Benchmark for C18H16Cl2N2O10 (P-1)

Volume. Calculations give 9.9 Å³/atom with r2SCAN+rVV10. In the lab it is 10.48 Å³/atom (136 K, diffraction).